Ga (R-3m), at 2 GPa by hybrid DFT (HSE06) -> average volume per atom 21.4 A^3/atom; vs expt.: Ga (Cmcm) at ambient pressure: volume = 18.63 Å³/atom (220 K, diffraction)
rhombohedral Pb₂CdSnSe₄ (No. 160), uniaxial strain ∥ [0001]: +0.8% by SCAN+rVV10 -> strain-induced change in total energy 0.238 meV/atom, uniaxial stress σ (positive in tension) 0.428 GPa